SevenNet-0 (machine-learned potential) predicts that CuFeNi6 (Cmmm) has a mean atomic volume of 11.0 Å^3/atom.
rigid-ion Morse (force field) gives ordered Sn0.5Si0.5O2 (F-43m) a mean atomic volume of 22.5 Å^3/atom.
DFT (PBE) gives Ti3Ta3Ru4Cu2 (P-3m1) (under biaxial strain of +2.4% in the (0001) plane) a mean atomic volume of 15.6 Å^3/atom.
PET-OMat-S (machine-learned potential) predicts that gadolinium vanadate (I41/amd) (under biaxial strain of +1% in the (110) plane) has a mean atomic volume of 14.3 Å^3/atom. Experimentally, unstrained GdVO4 (I41/amd) has a volume of 13.86 Å³/atom (293 K, diffraction).
PBE+D3(BJ) gives ordered ZrS0.5Se1.5 (P3m1) a mean atomic volume of 23.7 Å^3/atom.
SevenNet-0 (machine-learned potential) gives GaAl5P6 (Cm) a mean atomic volume of 20.9 Å^3/atom.
PET-OMat-S (machine-learned potential) predicts that LaScAl2O6 (Fm-3m) has a mean atomic volume of 10.4 Å^3/atom.
DFT-LDA predicts that ordered Sn0.5Ge0.5Te (P4/mmm) has a mean atomic volume of 28.1 Å^3/atom.
GFN1-xTB (tight binding) predicts that ordered Ge0.25Si0.75 (Cmcm) has a mean atomic volume of 22.6 Å^3/atom.
PBE+D3 gives Ga6P5As (P3m1) (under biaxial strain of +2% in the (0001) plane) a mean atomic volume of 22.0 Å^3/atom.
DFT (PBEsol) predicts that PtNiGe (Pm) (uniaxial strain ε = -1% along [001]) has a mean atomic volume of 13.6 Å^3/atom.
optB88-vdW predicts that SbB3N4 (Imm2) has a mean atomic volume of 13.4 Å^3/atom.